Simulation summary

NbTaLiNaS6 (R3) | LAK (remark: doubtful: it includes the strain energy of another functional's geometry) | formation enthalpy -1.16 eV/atom
GaScMgO4 (R3m), (11-20) face, 4.9 Å thick film | RPBE | electron affinity (EA) 2.04 eV
Pt2GeSi (Pmc2_1), gallium replacing germanium, 1 out of 8 | r2SCAN+SOC | average DOS within approximately ±0.4 eV of the Fermi level 0.232 states/eV per atom
Si2GeN4 (P2_1/m) | PET-OMat-S (machine-learned potential) | volume 11.3 Å³ per atom
InGaN2, (010) film, about 12 Å thick (on the ordered crystal's own axes) | GGA-PBEsol | a 3.339 Å | lattice parameter b 5.451 Å | ⟨dNN⟩ 1.979 Å | thickness between the outermost atoms 9.576 Å
LiNH2O3 (P2_1/c), atomically thin sheet, 2L | PBEsol+D3(BJ) | electron affinity (EA) 3.16 eV
Mn3Zn2O8 (P6_3mc), neutral oxygen vacancy defect (next to 3 Mn), 26 atoms/cell | HSE03 (remark: doubtful) | calculated largest spacing between adjacent energy levels near the Fermi level 0.712 eV
AuAg3Mg4 (Im-3m) | PET-MAD-S 1.6 (machine-learned potential) | S-wave velocity of the polycrystalline material 2.075 km s⁻¹ | Debye temperature derived from elastic moduli 265.1 K
Sn3CuO4 (Pmm2), atomically thin sheet, 1 ML | PBE+D3(BJ) | average DOS within approximately ±0.2 eV of the Fermi level 0.097 states/eV per atom
MoOS (F-43m) | GGA-PBE (remark: doubtful: the cells may differ in a second way, such as a distortion that only some of them made, so their differences needn't come from the stated change) | magnetization M 0.67 μB/atom
SnAgLi2 (Fm-3m), neutral lithium on the tin site, 32 atoms/cell | PBEsol+D3(BJ) | average DOS within approximately ±0.4 eV of the Fermi level 0.320 states/eV per atom
Zn4ZrSb2As2 (P4/mmm), S substituting for As (4-fold site), 12.5% S | GGA-PBEsol | average DOS within approximately ±0.4 eV of the Fermi level 0.309 states/eV per atom
WMoTa2Se8 (Imm2), antimony replacing selenium (site 2 of 4), dopant: Sb, 6.25% | GGA-PBEsol | average DOS within approximately ±0.4 eV of the Fermi level 0.343 states/eV per atom
HgBaGeSe4 (Ama2) | r²SCAN | calculated largest spacing between adjacent energy levels near the Fermi level 1.629 eV | calculated ε(lowest unoccupied) − ε(highest occupied) 1.629 eV [expt.: band gap 2.49 eV (orthorhombic)]
Ni2MoHfSi8 (P2/m) | PET-OMat-S (machine-learned potential) | Voigt–Reuss–Hill shear modulus 65.80 GPa | Young's modulus (Voigt–Reuss–Hill average) 170.1 GPa | maximum phonon frequency at Γ (simulation cell) 429.7 cm-1
InBi (F-43m) | GGA-PBE | a 6.845 Å | ρ_calc 6.705 g/cm^3 | ⟨dNN⟩ 2.964 Å | shortest interatomic distance 2.964 Å
rock-salt calcium sulfide | GGA-PBE | volume 23.5 Å³ per atom [expt.: volume 23.03 Å³/atom (diffraction)]
GaInSSe, magnesium replacing indium in a sheet, 1 out of 9 | BLYP+D3 (remark: doubtful) | work function φ 5.40 eV
AlGaInAs3 (Imm2), (100) face, 8.2 Å thick film | GGA-PBEsol | E_vac − E_VBM 5.02 eV
W4Ti (C2/m) | PET-OMat-S (machine-learned potential) (remark: without LO-TO splitting) | ω_max(Γ) 269 cm-1
lanthanum tantalate (I-4m2), (100) face, 4.0 Å thick film | MACE-MPA-0 (machine-learned potential) | surface energy 0.51 J m⁻²
MnP-type NiSi (Pnma), (100) surface, 5.1 Å film | GGA-PBEsol | average DOS within approximately ±0.2 eV of the Fermi level 0.725 states/eV per atom
gamma-tin nitride | HSE03 | calculated largest spacing between adjacent energy levels near the Fermi level 1.119 eV | calculated ε(lowest unoccupied) − ε(highest occupied) 1.119 eV [expt.: band gap 1.6 eV (powder, soft X-ray absorption and emission spectroscopy)]
hafnium nitride (P6_3/mmc), neutral nitrogen vacancy defect, -3% biaxial (0001) strain, 36-atom supercell, Hf-rich conditions | MACE-MPA-0 (machine-learned potential) | formation energy -0.06 eV